Computed values

Compound & Symmetry & System & Method & Calculated band-gap energy [eV] & expt. \\
\hline
Cd3GaGeInO8 & No. 8 & - & DFT (r2SCAN) & 1.0 & - \\
AsGa2In2P3 & No. 6 & - & DFT (PBEsol) & 0.5 & - \\
Li3Bi (lithium bismuthide) & No. 194 & (0001) facet, slab thickness = 8.5 Å & hybrid DFT (HSE06) & 1.4 & bulk Li3Bi (Fm-3m): band gap 0.7 eV (thermal gap) \\
MgCdS2 & P3m1 & - & PW91 & 1.9 & - \\
GeOs4Sn3 & No. 146 & - & hybrid DFT (HSE06) & 0.5 & - \\
HfO6SiZr & No. 3 & - & hybrid DFT (HSE06) & 6.3 & - \\
Hg2MgS2Se & I-4m2 & (100) surface, 6.3 Å film & PW91 & 1.1 & - \\
vacancy-ordered double perovskite rubidium hexabromostannate(111) & No. 225 & slab thickness = 18.4 Å & PBE0@PBE & 3.2 & - \\
BiSbTe3 & No. 10 & nanosheet, 2L & optB88-vdW & 0.5 & - \\
AlBMg3S6 & No. 31 & - & PBE+D3(BJ) & 2.5 & - \\
Al2InN3 & No. 156 & - & PBE0@PBE & 2.9 & - \\
Zr3Si3N8 & C2 & - & PBE0@PBE & 3.6 & - \\
hexagonal molybdenum phosphide(11-20) & - & slab thickness = 8.1 Å & r2SCAN+SOC & 0.0 & bulk MoP (P-6m2): band gap 0 eV (a metal, no gap) \\
NbSTe3W & - & nanosheet & DFT (PBEsol) & 0.0 & - \\
YTe3 (yttrium tritelluride) & No. 63 & nanosheet, 1L & PBE+D3(BJ) & 0.0 & - \\
HfSnSi2O8 & Immm & - & HSEsol & 4.3 & - \\